Ca$_{2}$IrH$_{5}$ in I4mm / r2SCAN / volume: 11.8 Å³/atom
K$_{2}$CdSnS$_{4}$ in Pc / r2SCAN / volume: 28.7 Å³/atom
tetragonal Rb$_{2}$TeBr$_{6}$ / r2SCAN+rVV10 / volume: 34.1 Å³/atom
Ti$_{2}$CO in P6$_{3}$/mmc / r2SCAN / volume: 10.1 Å³/atom
Na2CuGaP2 in Pmmn / r2SCAN+rVV10 / volume: 19.3 Å³/atom
CsYTe$_{2}$ in R$\bar{3}$m / r2SCAN+rVV10 / volume: 38.9 Å³/atom
θ-CuAl$_{2}$ / r2SCAN+rVV10 / volume: 14.3 Å³/atom; vs experiment: volume 14.96 Å³/atom (diffraction)
HfMoTe in P4/nmm / r2SCAN+rVV10 / volume: 21.8 Å³/atom